Computed values

[HSE06 + spin-orbit coupling] junction between In0.1875Al0.125Ga0.6875As0.625P0.375 and Ga0.5625In0.4375As (substrate: GaAs(001)): conduction band discontinuity ΔEc (positive if higher in the second layer) = -0.489 eV, valence band discontinuity ΔEv (positive if higher in the first layer) = -0.371 eV, calculated bandgap of the first layer = 1.64 eV, calculated bandgap of the second layer = 0.784 eV
[r2SCAN+rVV10] chromium dioxide (110) deposited on AlWO4(20-1): shortest interatomic distance across the interface = 1.83 Å, interface dipole potential = -0.512 eV
[r2SCAN+rVV10] RbLaSe2(10-11) deposited on indium phosphide (110): interfacial work of separation = 0.451 J m⁻², shortest interatomic distance across the interface = 2.63 Å, interface dipole potential = -1.58 eV
[r2SCAN+rVV10 with HSE06 band edges] indium arsenide (110)/BaAgP(10-12): valence band discontinuity ΔEv (positive if higher in the film) = -0.421 eV, conduction band discontinuity ΔEc (positive if higher in the film) = -0.865 eV
[r2SCAN+rVV10] YZn(110) deposited on chromium dioxide (110): interfacial work of separation = 4.65 J m⁻², shortest interatomic distance across the interface = 2.07 Å, contact potential = -2.32 eV
[r2SCAN] orthorhombic LaInO3: formation energy = -2.80 eV/atom
[r2SCAN+rVV10] titanium nitride (100) deposited on KPrTe2(10-14): shortest interatomic distance across the interface = 2.81 Å, interface dipole potential = -0.523 eV
[r2SCAN+rVV10 with HSE06 band edges] P-6m2 WC(11-20) on Pbca HfO2(011) (remark: this method failed a lab check: a barrier's change between two metals on one substrate): Schottky barrier to the conduction band = 1.84 eV, Schottky barrier to the valence band = 4.17 eV
[r2SCAN+rVV10] lithium phosphide (0001) deposited on rhombohedral alumina(0001): interfacial work of separation = 1.74 J m⁻², shortest interatomic distance across the interface = 1.86 Å, interface dipole potential = -1.17 eV
[r2SCAN+rVV10 with HSE06 band edges] aluminum(111) on thallium bismuth sulfide (0001) (remark: this method failed a lab check: a barrier's change between two metals on one substrate): Schottky barrier to the valence band = 0.489 eV
[HSE06 + spin-orbit coupling] junction between zinc selenide and Hg0.375Zn0.625S0.5625Se0.4375 (substrate: ZnSe(001)): conduction band discontinuity ΔEc (positive if higher in the second layer) = -0.847 eV, valence band discontinuity ΔEv (positive if higher in the first layer) = 0.0251 eV, calculated bandgap of the first layer = 2.32 eV, calculated bandgap of the second layer = 1.50 eV
[HSE06 + spin-orbit coupling] junction between zinc sulfide and gallium phosphide (substrate: GaP(110)) (remark: this method failed a lab check: barrier for electrons): conduction band discontinuity ΔEc (positive if higher in the second layer) = 0.0365 eV
[r2SCAN+rVV10] R-3c Al2O3(0001) on F-43m InAs(111)A: interfacial work of separation = 0.858 J m⁻², shortest interatomic distance across the interface = 2.36 Å, interface dipole potential = -0.532 eV
[r2SCAN+rVV10] Ni4GaGe (Pmc2_1, #26): theoretical density = 9.22 g/cm^3, E_compound − E_competing phases = -3 meV/atom, atomisation energy per atom = 4.78 eV/atom, density of states at the Fermi level = 0.36 per eV per atom
[r2SCAN+rVV10 with HSE06 band edges] rhodium(001) in contact with ceria(110) (fluorite type): Schottky barrier to the conduction band = 1.04 eV
[r2SCAN] hexagonal close-packed Zr: B0 = 95 GPa; vs lab value: bulk modulus 95.3 GPa (polycrystal, ultrasonic interferometry)
[r2SCAN+rVV10 with HSE06 band edges] Mg(0001) on Hf-ended SrHfO3(010) (orthorhombic perovskite structure): Schottky barrier to the conduction band = 1.48 eV
[r2SCAN] Mo3In/a-ZrO2 stack (remark: a learned potential made the glass; this method failed a lab check: effective work function on HfO₂): Φm,eff = 4.06 eV
[r2SCAN+rVV10] nickel monosilicide (001) deposited on magnesium(0001): interfacial work of separation = 2.36 J m⁻², shortest interatomic distance across the interface = 2.60 Å, contact potential = 0.747 eV
[r2SCAN+rVV10] zinc metatitanate (0001) deposited on KNdTe2(0001), fit 2: interfacial work of separation = 0.479 J m⁻², shortest interatomic distance across the interface = 2.58 Å, interface dipole potential = 2.09 eV
[r2SCAN+rVV10] indium vanadate (010) deposited on molybdenum diselenide (0001): interfacial work of separation = 0.284 J m⁻², shortest interatomic distance across the interface = 3.08 Å, interface dipole potential = 1.39 eV
[r2SCAN] a-Y0.7Mg0.3O1.35–4H-SiC interface (remark: a learned potential made the glass): insulator mass density ρ = 4.52 g/cm^3, relative permittivity of the insulating film at optical frequencies = 3.58
[r2SCAN+rVV10] YAg(100) deposited on copper(100), fit 3: interfacial work of separation = 2.98 J m⁻², shortest interatomic distance across the interface = 2.91 Å, contact potential = -1.13 eV
[r2SCAN+rVV10 with HSE06 band edges] RbYS2(10-14)/Si3Ge(210) [diamond structure (310)]: valence band discontinuity ΔEv (positive if higher in the film) = -1.47 eV, conduction band discontinuity ΔEc (positive if higher in the film) = 0.929 eV
[r2SCAN+rVV10] molybdenum diboride (01-12) deposited on magnesium oxide (100): shortest interatomic distance across the interface = 2.21 Å, interface dipole potential = 1.50 eV
[HSE06 + spin-orbit coupling] junction between Si0.21875Ge0.6875Sn0.09375 and germanium (substrate: Ge(001)): conduction band discontinuity ΔEc (positive if higher in the second layer) = -0.0426 eV, valence band discontinuity ΔEv (positive if higher in the first layer) = 0.00519 eV, calculated bandgap of the first layer = 0.753 eV, calculated bandgap of the second layer = 0.716 eV
[r2SCAN] Y2Ge2O7 (P2_1/c, #14): W_adh with Ag(001) (DFT, r²SCAN) = 0.43 J m⁻², r²SCAN-calculated excess energy per unit area of the interface with Ag(001) = 1.63 J m⁻², adhesion-to-cohesion ratio for contact with silver (001) at the r²SCAN level = 0.21
[r2SCAN+rVV10 with HSE06 band edges] BN on GeH (remark: this method failed a lab check: barrier for holes): valence band discontinuity ΔEv (positive if higher in the bottom layer) = 1.57 eV
[r2SCAN+rVV10 with HSE06 band edges] copper(110) on rubidium calcium fluoride (110) (remark: this method failed a lab check: a barrier's change between two metals on one substrate): Schottky barrier to the conduction band = 2.92 eV, Schottky barrier to the valence band = 5.80 eV
[r2SCAN+rVV10] zirconium silicon selenide/single-layer hafnium disulfide: work per unit area to rigidly separate the interface = 0.261 J m⁻², interlayer distance = 3.32 Å, contact work function = 4.89 eV, vacuum level change (sheet-covered minus bare surface) = 0.272 eV
[r2SCAN+rVV10] platinum diselenide (0001) deposited on rubidium selenide (111): shortest interatomic distance across the interface = 3.30 Å, interface dipole potential = 1.89 eV
[r2SCAN+rVV10 with HSE06 band edges] zirconium(0001) in contact with calcium fluoride (111) (fluorite type): Schottky barrier to the conduction band = 2.63 eV